DFT results

- orthorhombic ordered Hf0.25Ti0.75O2 (C222): mBJ calculated min. direct gap 3.288 eV
- Ga2AlP2As (P3m1), on the lattice of In2AlP2As: DFT (PBE) K_0 32 GPa
- trigonal ordered In0.25Al0.75P0.5As0.5 (P3m1), lattice fixed to that of GaAl3P2As2: optB88-vdW direction-averaged hole mass m_h (harmonic mean) 0.272 mₑ
- hexagonal ZrBeSi (P6_3/mmc), under biaxial strain of -1% in the (11-20) plane: DFT-LDA (remark: without LO-TO splitting) highest-frequency Γ mode without LO–TO splitting 706 cm⁻¹
- wurtzite magnesium monoxide, -0.8% uniaxial deformation along [11-20]: GW (G0W0@PBE) calculated min. direct gap 5.680 eV [experiment: unstrained MgO (rock salt, Fm-3m): band gap 7.83 eV]
- monoclinic ordered In0.75Ga0.25As (Pm), lattice fixed to that of In3GaP4: DFT (PBE) nearest-neighbor distance averaged over all atoms 2.488 angstrom, average nearest-neighbor distance at the 4-coordinate As site 2.533 angstrom
- ZnS (P3m1), -1.2% uniaxial strain along [0001]: Stillinger-Weber (force field) volume 19.7 Å3/atom [experiment: unstrained ZnS (P63mc): volume 19.81 Å³/atom (diffraction)]
- LiLu4AlS8 (F-43m): DFT (PBEsol) volume 22.1 Å3/atom